DFT results

r²SCAN predicts that orthorhombic ordered Mg$_{0.5}$Hg$_{0.5}$Te (space group Pmn2$_{1}$) has a cell volume per atom of 34.6 Å³/atom. HSE06 predicts that Cs2NaNF6 (space group Fm-3m) (at 6 GPa) has a cell volume per atom of 14.3 Å³/atom. r²SCAN+D3(BJ) gives Nb2VReS8 (space group Imm2) a cell volume per atom of 18.3 Å³/atom. MACE-MPA-0 (machine-learned potential) predicts that tetragonal MnPd$_{5}$Si (space group P4/mmm) (+1.2% biaxial strain in the (001) plane) has a cell volume per atom of 15.6 Å³/atom. r²SCAN gives orthorhombic LaAuZn$_{2}$Si (space group Imm2) a cell volume per atom of 19.4 Å³/atom. r²SCAN gives hexagonal Sc$_{3}$Ti$_{3}$FeBiSb (space group P$\bar{6}$2m) a cell volume per atom of 20.6 Å³/atom. SevenNet-l3i5 (machine-learned potential) predicts that rhombohedral ZnTlN$_{3}$O$_{6}$ (space group R3) has a cell volume per atom of 13.5 Å³/atom. PET-OMat-S+D3(BJ) (machine-learned potential) predicts that triclinic C$_{8}$H$_{9}$NSe (space group P$\bar{1}$) has a cell volume per atom of 10.2 Å³/atom. r²SCAN predicts that tetragonal MgPd$_{4}$Au$_{4}$ (space group I4/mmm) has a cell volume per atom of 16.2 Å³/atom. rev-vdW-DF2 gives triclinic ReTe$_{2}$Cl$_{12}$ (space group P$\bar{1}$) a cell volume per atom of 26.7 Å³/atom. Experiment gives ReTe2Cl12 (R-3) a volume of 28.20 Å³/atom (diffraction). SevenNet-0+D3(BJ) (machine-learned potential) gives InGaB2As4 (space group P1) (+1.5% biaxial strain in the (001) plane) a cell volume per atom of 18.4 Å³/atom. PBEsol predicts that Hf4B3C (space group Pm-3m) has a cell volume per atom of 13.3 Å³/atom. MACE-MPA-0 (machine-learned potential) gives Pb6SSeTe4 (space group Cm) a cell volume per atom of 33.2 Å³/atom. SevenNet-l3i5 (machine-learned potential) predicts that SrBaHf2O6 (space group P4/mmm) has a cell volume per atom of 14.5 Å³/atom. r²SCAN predicts that Cu2Se3 (space group Immm) has a cell volume per atom of 19.6 Å³/atom. PBEsol gives O'3-NaNiO2 (space group C2/m) (+1.5% biaxial strain in the (001) plane) a cell volume per atom of 10.0 Å³/atom. In experiments on unstrained NaNiO2 (C2/m), the volume is 9.98 Å³/atom (diffraction).